First-principles data

Crystal, Symmetry, Method, Volume [Å³/atom], experiment
C10H6Cl2N2O4, P-1, r2SCAN+D3(BJ), 11.5, "volume = 11.90 Å³/atom (150 K, diffraction)"